DFT results

Task: estimate the DFT (PBEsol) result for CaBe2P2 in P-3m1.
Answer: ρ 2.548 g/cc, mean nearest-neighbor separation 2.349 Å, a 3.715 Å, c lattice constant 6.547 Å and mean bond length between the P site and its 4 nearest neighbours 2.230 Å
Experiment gives CaBe2P2 (P-3m1) a = 3.76, c = 6.641 Å (Guinier X-ray powder diffraction).